Calculated properties

Compound & Symmetry & Case & Method & Remark & Volume [Å³ per atom] & measured \\
\hline
AlAs3In2 & Cc & - & PET-OMAD-S (machine-learned potential) & - & 26 & - \\
In8S2Se3Te3 & Pm & -1% (001) biaxial strain & r2SCAN+D3(BJ) & - & 31 & - \\
Sc4SeTe5 & Cm & - & rVV10 & - & 29 & - \\
NaCl-type potassium bromide & - & under an applied pressure of 4 GPa & PET-OMat-S+D3(BJ) (machine-learned potential) & - & 30 & KBr (Fm-3m) at ambient pressure: volume = 35.69 Å³/atom (diffraction) \\
alpha-Sn & Fd-3m & - & r2SCAN meta-GGA & - & 35 & volume = 34.19 Å³/atom (diffraction) \\
CaH4Mg & P21/m & -1.5% (010) biaxial strain & DFT (PBE) & - & 11 & - \\
FeMn3NiPd3 & Imm2 & [100] axis strained uniaxially by -1.5% & PET-OMat-S (machine-learned potential) & not the ground state & 14 & - \\
S4SnTi & Cm & -3% (100) biaxial strain & PBE+D3(BJ) & - & 20 & - \\
MnSnNAs & P3m1 & - & DFT (PBEsol) & - & 18 & - \\
CoFe2Ni & Pmmm & +1% (100) biaxial strain & MACE-MPA-0 (machine-learned potential) & - & 12 & - \\
PbSeSnTe & P4/mmm & [001] axis strained uniaxially by -3% & r2SCAN meta-GGA & - & 30 & - \\
Al2NiRu & I4/mmm & - & vdW-DF-cx & - & 13 & - \\
wurtzite gallium nitride & P63mc & - & DFT (PBEsol) & - & 11 & volume = 11.52 Å³/atom (diffraction) \\
GeN4Si2 & P21/m & +0.8% (001) biaxial strain & GFN1-xTB (tight binding) & - & 12 & - \\
ordered W0.5Mo0.5N & P3m1 & - & MACE-MPA-0 (machine-learned potential) & - & 12 & - \\
galena (PbS) & Fm-3m & - & PET-OMAD-S (machine-learned potential) & - & 26 & volume = 26.06 Å³/atom (250 K, diffraction) \\
AlGa3In2N6 & P31m & - & r2SCAN meta-GGA & - & 12 & - \\
Ge2O6Sn & P1 & ordering with P1 symmetry, 67% of pairs unlike & MACE-MPA-0 (machine-learned potential) & - & 16 & - \\
AsMgNa & P4/nmm & +2.4% (001) biaxial strain & DFT (PBE) & - & 24 & unstrained AsMgNa (P4/nmm): volume = 23.26 Å³/atom (diffraction) \\
Al8C5 & R-3m & - & SevenNet-l3i5 (machine-learned potential) & - & 13 & - \\
NbS4W & P-6m2 & -1.6% (0001) biaxial strain & GFN1-xTB (tight binding) & - & 16 & - \\
zinc-blende Si0.5Ge0.5 & - & - & r2SCAN meta-GGA & - & 21 & - \\
bismuth & Im-3m & - & PET-OMAD-S (machine-learned potential) & - & 30 & Bi (R-3m): volume = 35.38 Å³/atom (diffraction) \\
MgCdZn2O4 & P3m1 & -0.75% biaxial strain in the (0001) plane & DFT (PBEsol) & - & 13 & - \\